Experimentally, SrCrF4 (I4/mcm) has a volume of 14.64 Å³/atom (diffraction). DFT-r2SCAN gives SrCrF4 [I4/mcm] a volume of 14.7 Å³ per atom.

DFT-r2SCAN gives Fe7Ni5 [Cmmm] a volume of 11.4 Å³ per atom.